DFT results

Task: estimate the HSE06 hybrid DFT result for CsRbAuF₆ (Cm).
Answer: calculated band gap 0.0 eV

Task: estimate the DD-PBE0 result for K₅AuBr₄ (C2/m).
Answer: calculated band gap 5.3 eV

Q: What does GGA-PBEsol give for Tl₂Au₂Se₃S (Amm2) (+2.4% strain along the [010] axis, no transverse cell relaxation)?
A: The calculated band gap is 0.0 eV.

Task: estimate the HSE06 hybrid DFT result for Fr₃CsBr₄Cl₄ (Amm2).
Answer: calculated band gap 3.7 eV

Task: estimate the r2SCAN meta-GGA result for Ga₆PNSb₄ (C222).
Answer: calculated band gap 0.0 eV

Q: What does LAK give for Ge₂Sn (Imm2)?
A: The calculated band gap is 0.0 eV.

Task: estimate the DFT-LDA result for ZrNbC₂ (R3̄m).
Answer: calculated band gap 0.0 eV

Q: What does r2SCAN meta-GGA give for Sc₂HfIn₃ (P4/mmm)?
A: The calculated band gap is 0.0 eV.

Task: estimate the HISS+SOC result for Ba₃MoO₆ (C2/m) ((001) in-plane biaxial strain of +1.5%).
Answer: calculated band gap 4.1 eV

Q: What does HSE06 hybrid DFT give for Lu₂O₃ (R3̄)?
A: The calculated band gap is 5.5 eV.
Measurements on Lu2O3 (Ia-3) find a band gap of 5.5 eV (optical edge).

Task: estimate the DFT-LDA result for In₅P₄Sb (I4̄) (remark: doubtful: the gap is so narrow that the bands may be crossed or inverted).
Answer: calculated band gap 0.1 eV

Task: estimate the HSE06 hybrid DFT result for La2Mn2O3Te2 (I4/mmm) (-1.6% biaxial strain in the (100) plane).
Answer: calculated band gap 2.2 eV

Q: What does r2SCAN+D3(BJ) give for SnZr₂S₂Se₄ (C2)?
A: The calculated band gap is 0.3 eV.

Task: estimate the HSE06 hybrid DFT result for Cd₂Zn₃STe₄ (R3m).
Answer: calculated band gap 1.1 eV

Q: What does B3LYP give for BaSiF₆ (R3̄m)?
A: The calculated band gap is 10.4 eV.

Q: What does DD-r2SCANH give for CuAlCl₄ (C2)?
A: The calculated band gap is 6.7 eV.
Experimentally, CuAlCl4 (P-42c) has an optical gap of 4.39 eV (powder, diffuse reflectance).

Q: What does HSE06 hybrid DFT give for GaB₄As₄Sb (I4̄)?
A: The calculated band gap is 1.6 eV.

Task: estimate the HSE06 hybrid DFT result for AgAlSTe (I2₁2₁2₁).
Answer: calculated band gap 1.9 eV

Task: estimate the mTASK result for SrSc2TiO6 (P-3m1).
Answer: calculated band gap 2.7 eV

Task: estimate the DFT-LDA result for Cu₂ZnSiS₂Te₂ (C2).
Answer: calculated band gap 0.6 eV

Q: What does HSE06 hybrid DFT give for 2H-SiC (P63mc) (-0.75% biaxial strain in the (11-20) plane)?
A: The calculated band gap is 3.2 eV.
Experimentally, unstrained SiC (2H, P63mc) has a band gap of 3.3 eV.

Q: What does r2SCAN meta-GGA give for KAgGa2S4 (I-42m)?
A: The calculated band gap is 1.4 eV.

Task: estimate the optB88-vdW result for HfPt₂Ga (P6₃/mmc) (with the lattice vectors of TiPt₂Ga).
Answer: calculated band gap 0.0 eV

Task: estimate the HSE06 hybrid DFT result for KYO2 (P63/mmc).
Answer: calculated band gap 5.7 eV

Task: estimate the HSE06 hybrid DFT result for LiAlSe₂ (I4̄2d).
Answer: calculated band gap 4.0 eV
Measurements on LiAlSe2 (Pna21) find a band gap of 3.6 eV (powder, optical band gap).

Q: What does GGA-PBEsol give for Cu₂SiS₃ (Cmc2₁) (uniaxial strain ε = -1% along [100])?
A: The calculated band gap is 1.2 eV.
Experimentally, unstrained Cu2SiS3 (Cc) has a band gap of 2.56 eV (powder).

Q: What does TASK give for CuAlTe₂ (I4̄2d) ((100) in-plane biaxial strain of -3%)?
A: The calculated band gap is 2.1 eV.
As measured, unstrained CuAlTe2 (I-42d) has a band gap of 2.06 eV (approximate).

Task: estimate the r2SCAN meta-GGA result for Li2AgSbS4 (I-42m) (on the lattice of Li2AgAsS4).
Answer: calculated band gap 1.9 eV

Q: What does HSE06 hybrid DFT give for BaPtSn₂ (R3̄m)?
A: The calculated band gap is 0.0 eV.

Q: What does r2SCAN+rVV10 give for NbVW (I4mm)?
A: The calculated band gap is 0.0 eV.

Task: estimate the HSE06 hybrid DFT result for Ba2SiO4 (Fddd).
Answer: calculated band gap 5.6 eV

Task: estimate the HSE06 hybrid DFT result for In₃Ga₂AlSb₆ (P4̄m2).
Answer: calculated band gap 0.6 eV